Calculated properties

[r2SCAN+SOC] Y4GaPS2 in P2/m, no. 10: volume = 23 Å3/atom
[PET-MAD-S 1.6 (machine-learned potential)] SrSiO3 in Pm-3m: volume = 10 Å3/atom; vs experiment: SrSiO3 (C2/c): volume 14.87 Å³/atom (293 K, diffraction)
[HISS] Ta3VC4 in Pm-3m, no. 221: volume = 10 Å3/atom
[LDA] WSTe in R3m, +1% biaxial strain in the (0001) plane: calculated bandgap energy = 0.2 eV
[PBEsol] SrPdO3 in C2/m, no. 12, +2% biaxial strain in the (010) plane: strain-induced change in total energy = 7.113 meV per atom, direction-averaged in-plane stress σip (positive for tension) = 4.166 GPa
[optPBE-vdW] SiCl3 in R-3: lowest zone-centre optic mode frequency (negative when imaginary) = 34.29 cm-1
[LDA] SbSeS in Cm, no. 8 (remark: doubtful: it includes the strain energy of another functional's geometry): SbSe2–SbS2 mixing energy (C2/m endmembers as reference) = 8.436 meV per atom
[r2SCAN] Y2Ag3Pt3P2 in Fmm2, no. 42: E_form = -0.7 eV per atom
[MS0] BeZnTe2 in P-4m2: E_form = -0.4 eV per atom
[PBEsol] Zr2TiCo6Sn3 in Immm, no. 71: N(E) within ~0.4 eV of EF = 0.510 states/eV per atom, DOS spin polarization near EF = -0.55 %, maximum local spin moment = 1.057 μ_B
[r2SCAN] Ru6Ge2Si in P-6, no. 174: N(E) within ~0.2 eV of EF = 0.702 states/eV per atom
[r2SCAN] TiRuNi2 in P4/mmm, no. 123: e-ph resistivity at 300 K (I ∥ ab) = 31.24 uOhm cm, phonon-induced electrical resistivity in the c direction at 300 K = 19.51 uOhm cm, λep = 0.435, electron mean free path λ (300 K) = 3.720 nm
[PBEsol] FrBiF6 in R-3, no. 148: compression modulus = 9 GPa
[mBEEF] Cs2BaCaZnSe4 in Cm, no. 8: E_form = -1.6 eV per atom
[r2SCAN+rVV10] Hg2WO4 in C2/c, no. 15: E_form = -1.5 eV per atom; vs experiment: Hg2WO4 (phase not stated): formation enthalpy -958 kJ/mol, or -1.42 eV/atom (298 K)
[HSE06] CaMgAsBr in P4/nmm, no. 129: calculated bandgap energy = 2.0 eV